DFT results

compound & space group & case & method & remark & result & experiment \\
\hline
TaS2 & - & sheet & DFT (LDA) & - & work function Φ 5.25 eV & - \\
cubic perovskite barium titanium oxide & - & - & DFT-PBE & - & average electron effective mass 0.61 m0 & BaTiO3 (P4mm): electron mass 6.5 m_e (n-type) \\
silver(I) sulfide & Cmce, orthorhombic & - & DFT (r2SCAN) & - & atomic volume 18.8 Å³ per atom & Ag2S (P21/c): volume 18.95 Å³/atom (diffraction) \\
tantalum(V) oxide & Pmmn, orthorhombic & +1.5% [010] uniaxial strain & DFT-PBE & - & unit-cell parameter a 3.843 Å; unit-cell parameter b 13.32 Å; mass density 7.368 g cm⁻³; longest Ta–X distance (X = first-shell neighbor) 2.259 Å & unstrained Ta2O5 (rhombic): density 8.2 g/cm³ \\
LaAl2Ge2 & P-3m1 & +0.75% biaxial strain in the (0001) plane & PET-MAD-S 1.6 (machine-learned potential) & - & atomic volume 22.6 Å³ per atom & unstrained LaAl2Ge2 (P-3m1): volume 22.43 Å³/atom (diffraction) \\
NaCuSe (sodium copper selenide) & P4/nmm, tetragonal & +1% [110] uniaxial strain & CHGNet 0.3.0 (machine-learned potential) & - & lowest optical-branch frequency at the BZ center (negative for an imaginary mode) 41.55 cm⁻¹ & - \\
tetragonal diplatinum silicide & - & +0.5% [001] uniaxial strain & rSCAN & - & density of states within about 0.2 eV of the Fermi energy 0.236 states/eV per atom; mean Fermi velocity ⟨v$_{F}$⟩ 11.26 10⁵ m/s & - \\
Al$_{2}$GeSiO$_{7}$ & Cm, monoclinic & under biaxial strain of -0.5% in the (001) plane & DFT (r2SCAN) & doubtful & reciprocal of the direction-averaged inverse hole effective mass 1.905 m0 & - \\
dhcp cobalt & - & - & r2SCAN+rVV10 & - & density of states within about 0.2 eV of the Fermi energy 0.691 states/eV per atom; mean Fermi velocity ⟨v$_{F}$⟩ 4.031 10⁵ m/s; spin polarisation of the electronic states near the Fermi level -64.28 %; maximum site-projected spin moment 1.852 Bohr magnetons & Co (phase not stated): ordered moment 1.71 μB (for Co, spin moment, 3d plus 4s, neutron diffraction) \\
zeta phase FeZn$_{13}$ & - & (001) plane strained biaxially by +1.6%, remaining dimensions unchanged & DFT-PBE & - & density of states within about 0.4 eV of the Fermi energy 0.287 states/eV per atom & - \\
Cu$_{4}$NF & P$\bar{4}$3m, cubic & - & PBE0 & - & calculated min. direct gap 1.913 eV & - \\
Sn2ZrTiO6 & Pmm2 & +3% uniaxial strain along [001], other dimensions held & optB88-vdW & doubtful & reciprocal of the direction-averaged inverse hole effective mass 0.602 m0 & - \\
ferrous oxide & P4$_{2}$/mmc, tetragonal & - & PBE+U & not the ground state & magnetic moment 2.00 μ_B/atom & - \\
Pt$_{3}$PO$_{4}$F$_{3}$ & R3, rhombohedral & - & DFT-PBEsol & - & calculated electronic band gap 0.39 eV & - \\
rubidium hexafluorotitanate & P$\bar{3}$m1, trigonal & - & DFT-PBE & - & mass density 3.540 g cm⁻³; average nearest-neighbor distance ⟨d$_{NN}$⟩ 2.150 Å; unit-cell parameter a 6.036 Å; lattice constant c 4.949 Å; ⟨d⟩ from the Rb site to its 12 NNs 3.092 Å & density 3.6 g/cm³ \\
zinc-blende aluminum antimonide & - & - & DFT-PBE & - & incompressibility 49 GPa & bulk modulus 59 GPa (polycrystal, 298 K) \\